Task: estimate the DFT (r2SCAN) result for RbLiCrO4 [P31c].
Answer: volume per atom 16.4 Å^3/atom
Experiment gives RbLiCrO4 (P63) a volume of 16.92 Å³/atom (diffraction).

Q: What does DFT (r2SCAN) give for Pb3MgTa2O9 [P3m1]?
A: The volume per atom is 13.3 Å^3/atom.

Task: estimate the DFT (r2SCAN) result for SrPtRh2O6 [Cmmm].
Answer: volume per atom 12.0 Å^3/atom

Q: What does DFT (r2SCAN) give for Li2ZnSe2 [R3m]?
A: The volume per atom is 20.2 Å^3/atom.

Q: What does DFT (r2SCAN) give for MnP-type PdSi [Pnma]?
A: The volume per atom is 14.8 Å^3/atom.
As measured, PdSi (Pnma) has a volume of 14.65 Å³/atom (diffraction).

Q: What does DFT (r2SCAN) give for ScAl2C2 [P-3m1]?
A: The volume per atom is 11.6 Å^3/atom.

Task: estimate the DFT (r2SCAN) result for BaMg2Sn2 [P4/nmm].
Answer: volume per atom 29.2 Å^3/atom

Q: What does r2SCAN+rVV10 give for Ge23Si4 [Fd-3m]?
A: The volume per atom is 22.1 Å^3/atom.